Simulation summary

| formula | space group | case | experimental value | method | remark | result |
|---|---|---|---|---|---|---|
| CdAl$_4$P$_4$Te | R3m, No. 160 | +2% uniaxial strain along [11-20] | - | SevenNet-0 (machine-learned potential) | - | V/N 23.2 Å³/atom |
| NaCu3SSe | P3m1 | - | - | r²SCAN | doubtful | relative permittivity ε$_r$ (electronic contribution, averaged over directions) 6.457; polarization-averaged long-wavelength refractive index 2.541 |
| ZrNbSi | Ima2, No. 46 | - | - | HSE | - | computed band-gap energy 0.00 eV |
| Ag$_2$Cu$_3$Al$_2$ | C2/m, No. 12 | -3% uniaxial strain along [001] | - | PET-MAD-S 1.6 (machine-learned potential) | - | lowest zone-center optical phonon frequency (negative if imaginary) 90.93 cm⁻¹ |
| CSi3 | P-6m2 | - | - | r²SCAN | - | V/N 14.8 Å³/atom |
| Ag2GeS2Se | Cmc21 | - | - | r2SCAN+D3(BJ)-ATM | - | E$_f$ -0.31 eV/atom |
| zincblende cadmium telluride | - | +1.6% uniaxial strain along [110] | unstrained CdTe (F-43m): highest zone-centre phonon = 141 cm⁻¹ (Raman scattering) | DFT-LDA | without LO-TO splitting | highest optical phonon frequency at Γ 150 cm⁻¹ |
| MgTaRu$_2$ | Fm$\bar{3}$m, No. 225 | - | - | r²SCAN | without LO-TO splitting | highest optical phonon frequency at Γ 333 cm⁻¹ |
| RbTl$_2$NbSe$_4$ | I$\bar{4}$2m, No. 121 | at 3 GPa | - | r²SCAN | - | computed band-gap energy 1.87 eV |
| Mo$_3$WO$_{12}$ | P1, No. 1 | - | - | HISS | - | V/N 13.5 Å³/atom |
| Pb$_2$SeS | C2/m, No. 12 | - | - | GGA-PBEsol | - | E$_f$ -0.55 eV/atom |
| Rh$_2$In$_2$Sn | P$\bar{3}$m1, No. 164 | - | - | HSE | - | elastic constant C$_{33}$ 230.7 GPa; elastic constant C$_{44}$ 57.74 GPa; Poisson's ratio (Voigt–Reuss–Hill average) 0.317; isotropic aggregate V$_P$ 4.697 km/s; polycrystalline transverse sound velocity 2.434 km/s; elastic-constant Debye temperature T$_D$ 304.1 K |